Within DFT (PBEsol), dihafnium sulfide (P63/mmc, hexagonal) (+2.4% (10-10) biaxial strain) is found to have a cell volume per atom of 19 Å^3/atom.
In2PdY3 (P-3m1, trigonal) was studied in OFR2, where its cell volume per atom equals 24 Å^3/atom.
Within PET-OMAD-S (machine-learned potential), ordered GaAs0.8Sb0.2 (R3m, rhombohedral) is found to have a cell volume per atom of 24 Å^3/atom.
CdCu2GeS3Te (Cm, monoclinic) was studied in PET-OMat-S (machine-learned potential), where its cell volume per atom equals 22 Å^3/atom.
Within DFT (LDA), SnSi5 (Imm2, orthorhombic) is found to have a cell volume per atom of 22 Å^3/atom.
Within hybrid DFT (HSE06), wurtz-stannite CdAg2SiS4 (+1.6% (010) biaxial strain) is found to have a cell volume per atom of 23 Å^3/atom.
La2PtGe3 (Pmm2) was studied in PET-OMat-S (machine-learned potential), where its cell volume per atom equals 24 Å^3/atom.
Within PET-OMAD-S (machine-learned potential), CuSiAsS (R3m, rhombohedral) is found to have a cell volume per atom of 19 Å^3/atom.
Within optB88-vdW, Pt3Pd5 (R-3m) is found to have a cell volume per atom of 15 Å^3/atom.
Cu2MgSiSeTe3 (Cm, monoclinic) was studied in hybrid DFT (HSE06), where its cell volume per atom equals 26 Å^3/atom.
zincblende zinc(II) selenide (F-43m, cubic) (uniaxially strained by +0.5% along [110]) was studied in Stillinger-Weber (force field), where its cell volume per atom equals 23 Å^3/atom. As measured, unstrained ZnSe (F-43m) has a volume of 22.55 Å³/atom (diffraction).
IrPtSi (F-43m, cubic) was studied in DFT (PBEsol), where its cell volume per atom equals 15 Å^3/atom.
CoTa4Si (I422, tetragonal) was studied in hybrid DFT (HSE06), where its cell volume per atom equals 16 Å^3/atom.
GaSc2Si2 (P4/mbm, tetragonal) was studied in hybrid DFT (HSE06), where its cell volume per atom equals 17 Å^3/atom.
Within DFT (r2SCAN), CuIrMg2N2 (Pmmm, orthorhombic) is found to have a cell volume per atom of 13 Å^3/atom.
RhMo2 (Fd-3m, cubic) was studied in hybrid DFT (HSE06), where its cell volume per atom equals 15 Å^3/atom.
chalcopyrite CuBSe2 was studied in hybrid DFT (HSE06), where its cell volume per atom equals 17 Å^3/atom.
tricopper germanide (Pm-3m, cubic) was studied in DFT (PBEsol), where its cell volume per atom equals 12 Å^3/atom.
Within DFT (PBEsol), LaPdSb (F-43m) is found to have a cell volume per atom of 26 Å^3/atom.
Within DFT (r2SCAN), Sn2La4Ca2AsN (I4/mmm, tetragonal) is found to have a cell volume per atom of 30 Å^3/atom.
Within MACE-MPA-0 (machine-learned potential), Ti2ZrPb3O9 (P4mm, tetragonal) is found to have a cell volume per atom of 15 Å^3/atom.
Within GFN1-xTB (tight binding), ordered In0.6Ga0.4P (R3m, rhombohedral) is found to have a cell volume per atom of 25 Å^3/atom.
Within WC, ordered Rb0.75K0.25I (Cmmm, orthorhombic) is found to have a cell volume per atom of 47 Å^3/atom.
PtSeTe (P-3m1, trigonal) (uniaxially strained by -2.25% along [1-100]) was studied in optB88-vdW, where its cell volume per atom equals 24 Å^3/atom.